When ordered GeS₀.₅Se₀.₅ [Pmc2₁, no. 26] is calculated with DFT (LDA), the volume per atom is 20.2 Å³ per atom.
We ran SevenNet-l3i5 (machine-learned potential) on diamond-cubic Ge [Fd3̄m, no. 227] and found that its volume per atom is 23.8 Å³ per atom. In the lab, it shows a volume of 22.63 Å³/atom (diffraction).
We ran DFT (r2SCAN) on HfSnO₄ [Pmma, no. 51] and found that its volume per atom is 20.3 Å³ per atom.
When ordered Si₀.₅Ge₀.₅O₂ [C222₁, no. 20] is calculated with DFT (PBEsol), the volume per atom is 14.6 Å³ per atom.
We ran DFT (PBE) on Al3In [Pm-3m] and found that its volume per atom is 19.2 Å³ per atom.
When BaPbAlTaO₆ [F4̄3m, no. 216] is calculated with revPBE, the volume per atom is 12.9 Å³ per atom.
We ran DFT (PBEsol) on ordered Hg₀.₅Zn₀.₅S [P6₃mc, no. 186] and found that its volume per atom is 22.1 Å³ per atom.
When ordered Hf₀.₅Ti₀.₅S₂ [P2/m, no. 10] is calculated with PBE+D3(BJ), the volume per atom is 19.8 Å³ per atom.
We ran PET-OMAD-S (machine-learned potential) on ordered Mg₀.₅Zn₀.₅Se [P6₃mc, no. 186] and found that its volume per atom is 24.2 Å³ per atom.
When beta-Li3PO4 [Pmn21] is calculated with DFT (PBE), the volume per atom is 9.9 Å³ per atom. When it is measured, the volume is 9.72 Å³/atom (diffraction).
We ran DFT (LDA) on Sr6MgCdIr2O12 [R32] and found that its volume per atom is 13.2 Å³ per atom.
We ran MACE-MPA-0 (machine-learned potential) on NiTi2 [Fm-3m] and found that its volume per atom is 16.2 Å³ per atom. When NiTi2 (Fd-3m) is measured, the volume is 14.94 Å³/atom (diffraction).
We ran SevenNet-0 (machine-learned potential) on ordered Sn₀.₅Si₀.₅O₂ [Cmmm, no. 65] and found that its volume per atom is 10.2 Å³ per atom.
We ran DFT (LDA) on rock-salt SrS [Fm3̄m, no. 225] and found that its volume per atom is 25.9 Å³ per atom. Experiment gives it a volume of 27.27 Å³/atom (diffraction).
When ordered Hf₀.₅Zr₀.₅O₂ [P2₁/c, no. 14] is calculated with MACE-MPA-0 (machine-learned potential), the volume per atom is 13.0 Å³ per atom.
When ordered In₀.₂₅Ga₀.₅Al₀.₂₅P [Amm2, no. 38] is calculated with DFT (LDA), the volume per atom is 21.0 Å³ per atom.